Q: What does HSE06 give for Na<sub>3</sub>TeF (space group Pm-3m)?
A: The computed band-gap energy is 3.14 eV.

In experiments on Bi3Ba2 (Immm), the band gap is 0 eV (a metal, no gap).
Q: What does HSE06 give for Bi<sub>3</sub>Ba<sub>2</sub> (space group C2/m)?
A: The computed band-gap energy is 0.00 eV.

Q: What does HSE12s give for marcasite-type RuN<sub>2</sub> (uniaxial [001] strain of +3%)?
A: The computed band-gap energy is 0.00 eV.

Task: estimate the r²SCAN+SOC result for Rb2LiBi (space group Cmcm) (+2% biaxial strain in the (001) plane, other dimensions held).
Answer: computed band-gap energy 0.38 eV

Q: What does HSE06 give for InSrCsCl<sub>6</sub> (space group P312)?
A: The computed band-gap energy is 5.29 eV.

Task: estimate the DD-r²SCANH result for GaBiSbInO<sub>6</sub> (space group R3) (under an applied pressure of 2 GPa).
Answer: computed band-gap energy 4.80 eV

Q: What does HSE06+D3(BJ) give for SbTe<sub>2</sub> (space group C2/m)?
A: The computed band-gap energy is 0.55 eV.

Q: What does r2SCAN give for CaP<sub>3</sub> (space group C2/m) (in the unit cell of BaP<sub>3</sub>)?
A: The computed band-gap energy is 1.02 eV.

Q: What does DD-RSH-CAM give for ScAl5N6 (space group P31m)?
A: The computed band-gap energy is 5.95 eV.

Task: estimate the PBEsol result for Cd<sub>2</sub>B (space group P-3m1) (in the unit cell of Mg<sub>2</sub>B).
Answer: computed band-gap energy 0.00 eV

Q: What does PBEsol give for Ir<sub>5</sub>Ta<sub>3</sub> (space group Amm2) (under an applied pressure of 12 GPa)?
A: The computed band-gap energy is 0.00 eV.

Q: What does M06-HF give for ordered Na<sub>0.5</sub>Li<sub>0.5</sub>AlTe<sub>2</sub> (space group I-4)?
A: The computed band-gap energy is 7.52 eV.

Q: What does r2SCAN give for Cu<sub>3</sub>Ru<sub>3</sub>W<sub>2</sub> (space group Amm2)?
A: The computed band-gap energy is 0.00 eV.

Experimentally, Al0.5In0.5N (alloy, wurtzite, P63mc) has an optical gap of 2.56 eV (film, sputtered on sapphire, degenerate n-type 10^20-10^21 cm-3, Burstein-Moss shifted).
Q: What does DSH give for InAlN2 (space group R-3m) (+2.4% biaxial strain in the (0001) plane)?
A: The computed band-gap energy is 2.65 eV.

Q: What does LDA give for BaCa2Zn (space group P4/mmm)?
A: The computed band-gap energy is 0.00 eV.

Q: What does WC give for ZnZr<sub>2</sub>N (space group P6<sub>3</sub>/mmc)?
A: The computed band-gap energy is 0.00 eV.

Q: What does r2SCAN give for Sn<sub>3</sub>In<sub>5</sub>Ni<sub>4</sub> (space group P-43m)?
A: The computed band-gap energy is 0.00 eV.

In experiments on HfO2 (amorphous), the band gap is 5.7 eV (electron energy loss spectroscopy).
Q: What does LDA give for tetragonal HfO<sub>2</sub>?
A: The computed band-gap energy is 4.49 eV.

Q: What does LDA give for ordered InSb<sub>0.75</sub>As<sub>0.25</sub> (space group P3m1)?
A: The computed band-gap energy is 0.00 eV.

Q: What does MS-PBEl give for Ga<sub>2</sub>InPdLa (space group F222)?
A: The computed band-gap energy is 0.00 eV.

Task: estimate the HSE06 result for Al4P3As (space group P-4m2) (+1.6% uniaxial strain along [100]).
Answer: computed band-gap energy 2.09 eV

Task: estimate the LDA result for ordered Rb<sub>0.5</sub>Li<sub>0.5</sub>TaO<sub>3</sub> (space group Pmm2).
Answer: computed band-gap energy 2.10 eV

Q: What does HISS give for Ni<sub>2</sub>ZnCa<sub>2</sub> (space group C2/m)?
A: The computed band-gap energy is 0.00 eV.

Task: estimate the HSE06 result for ordered GaP<sub>0.875</sub>As<sub>0.125</sub> (space group F-43m).
Answer: computed band-gap energy 2.12 eV